Calculated properties

C14 TiMn₂; BLYP; heat of formation -0.26 eV per atom; vs lab value: formation enthalpy -87 kJ/mol, or -0.3 eV per atom (give or take 0.023, at 298 K, by drop calorimetry)
Ag₂PdO₂ in #71; BEEF-vdW; heat of formation -0.22 eV per atom
NbN in Fm-3m; r2SCAN+rVV10; heat of formation -1.19 eV per atom; vs lab value: NbN (phase not stated): formation enthalpy -59 kcal/mol (298 K)
sillenite bismuth silicon oxide; rVV10; heat of formation -1.52 eV per atom
Bi₂Ge₃O₉ in #176; SCAN; heat of formation -1.57 eV per atom
tetragonal rubidium dihydrogen phosphate; optB88-vdW; heat of formation -1.92 eV per atom; vs lab value: formation enthalpy -1569.7 kJ/mol (298 K)
monoclinic potassium hexafluoroyttrate; r2SCAN+D3; heat of formation -3.61 eV per atom
titanium trisulfide in #11; BLYP (remark: it relaxed far from the starting structure); heat of formation -0.96 eV per atom
AlB2-type LuB2 in P6/mmm, on the r2SCAN structure; RPA; heat of formation -0.64 eV per atom
PtPb in #194; SCAN; heat of formation -0.26 eV per atom; vs lab value: formation enthalpy -69.39 kJ/mol (high-temperature direct synthesis calorimetry)
β-selenium tetrachloride; RPBE (remark: it relaxed far from the starting structure); heat of formation -0.32 eV per atom; vs lab value: formation enthalpy -188.3 kJ/mol, or -0.3903 eV/atom (298 K)
bertrandite (Be₄Si₂O₇(OH)₂); RPBE; heat of formation -2.32 eV per atom
cadmium chloride in #166; B3LYP (remark: it relaxed far from the starting structure); heat of formation -1.25 eV per atom; vs lab value: formation enthalpy -93.6 kcal/mol (CdCl2 type, 298 K)
monoclinic potassium chlorate in #11; SCAN; heat of formation -0.82 eV per atom; vs lab value: formation enthalpy -382 kJ/mol (298 K)
Mn2SiO4 in Pnma; B3LYP; heat of formation -2.50 eV per atom; vs lab value: formation enthalpy -413.5 kcal/mol (tephroite, 298 K)
KCu₃S₂ in #12; HSE06+D3; heat of formation -0.61 eV per atom
DyNiSb in #216; BEEF-vdW; heat of formation -0.87 eV per atom
chromium monosilicide in #198; B3LYP; heat of formation 0.17 eV per atom; vs lab value: formation enthalpy -53.3 kJ/mol (298 K, Knudsen effusion mass spectrometry)
Y5Pb3 in P63/mcm; rVV10; heat of formation -0.54 eV per atom; vs lab value: formation enthalpy -519 kJ/mol (give or take 0.037, by direct synthesis calorimetry)
D019 Mg₃Cd; vdW-DF3-opt2; heat of formation -0.08 eV per atom; vs lab value: formation enthalpy -22.6 kJ/mol for Mg3Cd, or -0.0585 eV/atom (DO19)
potassium dimolybdate in #2; PBE+U; heat of formation -2.14 eV per atom
ytterbium hexaboride in #221; r2SCAN+rVV10; heat of formation -0.49 eV per atom
Rb2Zn3(SeO3)4 in P21/c; r2SCANh; heat of formation -1.33 eV per atom
Mn5Si3-type Zr₅Si₃; BEEF-vdW; heat of formation -0.82 eV per atom; vs lab value: formation enthalpy -613 kJ/mol, or -0.794 eV/atom